Calculated properties

According to DFT (PBE), YScInN3 (space group #107) has a volume per atom of 13.2 A^3/atom.
According to PET-OMat-S (machine-learned potential), ScTaO4 (space group #115) (external pressure of 4.5 GPa) has a volume per atom of 10.6 A^3/atom.
According to PBE+SOC, cubic perovskite CsCaF3 has a volume per atom of 18.8 A^3/atom.
According to GFN1-xTB (tight binding), NbW2ReS8 (space group #25) ((010) plane strained biaxially by -1.6%) (remark: doubtful: it relaxed to a cell whose proportions differ from the given one's by over 8%) has a volume per atom of 16.2 A^3/atom.
At the r2SCAN meta-GGA level, Pt7PdGeSi7 (space group Pm) (+3% biaxial strain in the (001) plane) shows a volume per atom of 15.7 A^3/atom.
At the MACE-MPA-0 (machine-learned potential) level, EuGe2-type CaSi2 (space group P-3m1) (-1.5% biaxial strain in the (11-20) plane) shows a volume per atom of 20.7 A^3/atom. When unstrained CaSi2 (P-3m1) is measured, the volume is 22.25 Å³/atom (diffraction).
According to DFT (PBE), HfZrTiO6 (space group #156) has a volume per atom of 10.5 A^3/atom.
At the DFT (PBEsol) level, MgZnO2 (space group #156) shows a volume per atom of 11.9 A^3/atom.
At the DFT (PBE) level, CsRbSn2Br6 (space group #123) shows a volume per atom of 41.0 A^3/atom.
According to CHGNet 0.3.0 (machine-learned potential), NbWSi4 (space group #12) has a volume per atom of 14.3 A^3/atom.
According to DFT (PBEsol), Sc3GaAl2N6 (space group Amm2) (+2.4% biaxial strain in the (100) plane) has a volume per atom of 12.1 A^3/atom.
According to DFT (PBEsol), LiNbO2 (space group #194) (-2.4% [0001] uniaxial strain) has a volume per atom of 9.2 A^3/atom. In experiments on unstrained LiNbO2 (P63/mmc), the volume is 9.66 Å³/atom (diffraction).
At the DFT (PBE) level, GeSiN2O (space group #1) (P1 configuration, 52% heteroatomic pairs) shows a volume per atom of 13.2 A^3/atom.
According to MACE-MPA-0 (machine-learned potential), TaNbMn2Ru4 (space group #166) ((0001) plane strained biaxially by -1%) has a volume per atom of 14.8 A^3/atom.
At the DFT-LDA level, Mn3Fe3Si2 (space group P-6m2) (remark: doubtful) shows a volume per atom of 10.3 A^3/atom.
According to PBE+D3(BJ), Zn2SSe (space group #156) ((0001) plane strained biaxially by -0.5%) has a volume per atom of 21.4 A^3/atom.
At the DFT (PBE) level, AuCu9Ga2 (space group P3m1) (-1.6% biaxial strain in the (0001) plane) shows a volume per atom of 13.3 A^3/atom.
At the PET-OMat-S (machine-learned potential) level, RbAuO2 (space group #63) shows a volume per atom of 22.9 A^3/atom. As measured, it has a volume of 20.89 Å³/atom (diffraction).
According to r2SCAN meta-GGA, K2RbSbCl6 (space group #225) has a volume per atom of 36.7 A^3/atom.
At the PET-OMat-S (machine-learned potential) level, ZnGeO3 (space group #15) (+1.2% [001] uniaxial strain) shows a volume per atom of 12.6 A^3/atom.
At the DFT (PBE) level, Sr2ZrPbO6 (space group #123) shows a volume per atom of 15.1 A^3/atom.
At the DFT (PBEsol) level, YNi2Si2 (space group I4/mmm) (+1.6% uniaxial strain along [100]) shows a volume per atom of 14.7 A^3/atom. Experiment gives unstrained YNi2Si2 (I4/mmm) a volume of 14.97 Å³/atom (diffraction).
According to RPBE, NiCuSn2 (space group Pnnm) has a volume per atom of 18.8 A^3/atom.
According to DFT (PBE), In5P3As2 (space group #119) has a volume per atom of 27.7 A^3/atom.